DFT-r2SCAN gives BaCuSb in P-6m2 an elastic stiffness coefficient c44 of 26.63 GPa, a Hill-averaged Poisson ratio of 0.235, an aggregate compressional wave velocity VP of 3.855 km s⁻¹, a polycrystalline shear wave velocity of 2.269 km s⁻¹ and a Debye characteristic temperature from elastic data of 243.1 K.
MACE-MPA-0 (machine-learned potential) gives Zr3CuPtNiAl3 in P-6 an elastic stiffness coefficient c44 of 76.94 GPa, a Hill-averaged Poisson ratio of 0.332, an aggregate compressional wave velocity VP of 5.158 km s⁻¹, a polycrystalline shear wave velocity of 2.587 km s⁻¹ and a Debye characteristic temperature from elastic data of 336.9 K.
PET-MAD-S 1.6 (machine-learned potential) predicts that Cs3ScF6 in I4/m has an elastic stiffness coefficient c44 of 1.51 GPa, a max. Γ phonon freq. (computed cell) of 492.5 cm⁻¹ and a Hill-averaged Poisson ratio of 0.404.
PET-OMat-S (machine-learned potential) gives PtTaSi in No. 186 an elastic stiffness coefficient c44 of 62.08 GPa, a Hill-averaged Poisson ratio of 0.367, an aggregate compressional wave velocity VP of 4.365 km s⁻¹, a polycrystalline shear wave velocity of 2.003 km s⁻¹ and a Debye characteristic temperature from elastic data of 267.6 K. When PtTaSi (Pnma) is measured, the Debye temperature is 318 K (polycrystal, calorimetric, low-temperature specific heat).
SevenNet-l3i5 (machine-learned potential) predicts that Nb2TaC3 in No. 187 has an elastic stiffness coefficient c44 of 111.8 GPa, a Hill-averaged Poisson ratio of 0.297, an aggregate compressional wave velocity VP of 7.144 km s⁻¹, a polycrystalline shear wave velocity of 3.838 km s⁻¹ and a Debye characteristic temperature from elastic data of 561.6 K.
PET-MAD-S 1.6 (machine-learned potential) gives Au2Mo3Ti3 in No. 155 an elastic stiffness coefficient c44 of 78.10 GPa, a Hill-averaged Poisson ratio of 0.313, an aggregate compressional wave velocity VP of 5.086 km s⁻¹, a polycrystalline shear wave velocity of 2.655 km s⁻¹ and a Debye characteristic temperature from elastic data of 351.8 K.
PET-OMAD-S (machine-learned potential) predicts that Hf2N2Te in P63/mmc has an elastic stiffness coefficient c44 of 69.12 GPa, a Hill-averaged Poisson ratio of 0.302, an aggregate compressional wave velocity VP of 4.694 km s⁻¹, a polycrystalline shear wave velocity of 2.502 km s⁻¹ and a Debye characteristic temperature from elastic data of 330.3 K.
SevenNet-0 (machine-learned potential) predicts that CaScCu2Ge2 in P-3m1 has an elastic stiffness coefficient c44 of 23.67 GPa, a Hill-averaged Poisson ratio of 0.329, an aggregate compressional wave velocity VP of 4.614 km s⁻¹, a polycrystalline shear wave velocity of 2.332 km s⁻¹ and a Debye characteristic temperature from elastic data of 294.3 K.
PET-OMat-S (machine-learned potential) predicts that MgYAu2Ga2 in P-3m1 has an elastic stiffness coefficient c44 of 25.61 GPa, a Hill-averaged Poisson ratio of 0.334, an aggregate compressional wave velocity VP of 3.647 km s⁻¹, a polycrystalline shear wave velocity of 1.820 km s⁻¹ and a Debye characteristic temperature from elastic data of 225.2 K.
PET-OMat-S (machine-learned potential) predicts that Hg2CdSTe2 in No. 156 has an elastic stiffness coefficient c44 of 12.31 GPa, a Hill-averaged Poisson ratio of 0.337, an aggregate compressional wave velocity VP of 2.897 km s⁻¹, a polycrystalline shear wave velocity of 1.436 km s⁻¹ and a Debye characteristic temperature from elastic data of 149.3 K.
PET-MAD-S 1.6 (machine-learned potential) gives In5Al3P8 in R3m an elastic stiffness coefficient c44 of 31.31 GPa, a Hill-averaged Poisson ratio of 0.282, a theoretical Vickers hardness (Hv, empirical model) of 5.382 GPa, an aggregate compressional wave velocity VP of 5.453 km s⁻¹, a polycrystalline shear wave velocity of 3.003 km s⁻¹ and a Debye characteristic temperature from elastic data of 346.9 K.
vdW-DF2 gives HfAg2Br6 in No. 162 an elastic stiffness coefficient c44 of 2.10 GPa, a max. Γ phonon freq. (computed cell) of 176.6 cm⁻¹ and a Hill-averaged Poisson ratio of 0.361.
PET-OMAD-S (machine-learned potential) predicts that Sc2InAlC in P4/mmm has an elastic stiffness coefficient c44 of 84.99 GPa, a Hill-averaged Poisson ratio of 0.209, an aggregate compressional wave velocity VP of 6.532 km s⁻¹, a polycrystalline shear wave velocity of 3.963 km s⁻¹ and a Debye characteristic temperature from elastic data of 510.3 K.
PET-OMAD-S (machine-learned potential) predicts that MoTa2Si in No. 131 has an elastic stiffness coefficient c44 of 93.01 GPa, a Hill-averaged Poisson ratio of 0.278, an aggregate compressional wave velocity VP of 5.253 km s⁻¹, a polycrystalline shear wave velocity of 2.913 km s⁻¹ and a Debye characteristic temperature from elastic data of 386.7 K.
SevenNet-l3i5 (machine-learned potential) gives AlInMn in No. 131 (remark: not the ground state) an elastic stiffness coefficient c44 of 33.41 GPa, a Hill-averaged Poisson ratio of 0.309, an aggregate compressional wave velocity VP of 4.736 km s⁻¹, a polycrystalline shear wave velocity of 2.490 km s⁻¹ and a Debye characteristic temperature from elastic data of 312.6 K.
PET-MAD-S 1.6 (machine-learned potential) predicts that CsKHgF6 in P3m1 has an elastic stiffness coefficient c44 of 13.37 GPa, a Hill-averaged Poisson ratio of 0.321, an aggregate compressional wave velocity VP of 2.976 km s⁻¹, a polycrystalline shear wave velocity of 1.527 km s⁻¹ and a Debye characteristic temperature from elastic data of 196.0 K.